- Al$_3$As$_4$B (Amm2): DFT-r2SCAN theoretical energy band gap 0.75 eV
- Hg$_3$SSe$_2$ (P3m1): PBE0 (remark: doubtful: the k-mesh, or the interpolation on it, may be too coarse) theoretical lowest direct band-gap energy E$_{dir}$ 0.570 eV
- CN$_3$Nb$_2$W$_2$ (P3m1): DFT-PBEsol C33 795.6 GPa, C44 267.3 GPa, ν (Hill average) 0.223, longitudinal wave speed c$_L$ in a polycrystal 7.526 km/s, S-wave velocity of the polycrystalline material 4.492 km/s, elastic-constant Debye temperature T$_D$ 678.5 K
- CO$_3$Sr (R3m), under biaxial strain of -1.5% in the (11$\bar{2}$0) plane: DD-r2SCANH theoretical lowest direct band-gap energy E$_{dir}$ 8.537 eV
- Ga$_4$Se$_3$Te$_3$ (P1), under an applied pressure of 2 GPa: DFT-PBEsol (remark: doubtful) static dielectric constant ε$_0$ 14.5
- Hf$_5$Se (C2/m): r2SCAN+D3(BJ)-ATM ΔE$_f$ -0.22 eV per atom
- W3As4 (I4/mmm): DFT-HSE06 atomic volume 15.7 Å³ per atom
- MoS$_5$Se$_3$W$_3$ (P3m1), [11$\bar{2}$0] axis strained by +1.6%, remaining dimensions unchanged: rVV10 (remark: without LO-TO splitting) highest Γ-point phonon frequency 431 cm^-1
- AgO$_2$Tl (C2/m): DFT-PBEsol density of states within about 0.4 eV of the Fermi energy 0.282 states/eV per atom
- IrSrTa (P4/nmm): DFT-HSE06 compression modulus 54 GPa
- AuIrTi$_4$ (P4/mmm): PET-OMat-S (machine-learned potential) compression modulus 145 GPa
- CdCu$_2$I$_4$ (P$\bar{4}$2m): DFT-r2SCAN (remark: without LO-TO splitting) highest Γ-point phonon frequency 144 cm^-1
- GaInO$_8$P$_2$ (C2): PBE0 theoretical energy band gap 6.45 eV
- O$_5$TiW (Amm2): optB88-vdW (remark: doubtful: it includes the strain energy of another functional's geometry) ΔE$_f$ -2.45 eV per atom
- Co$_3$RuY$_2$ (R$\bar{3}$m), lattice fixed to that of Sc$_2$RuCo$_3$: DFT-PBEsol (remark: without LO-TO splitting) highest Γ-point phonon frequency 330 cm^-1
- tetragonal PtS: DFT-HSE06 atomic volume 18.6 Å³ per atom [experiment: volume = 18.36 Å³/atom (diffraction)]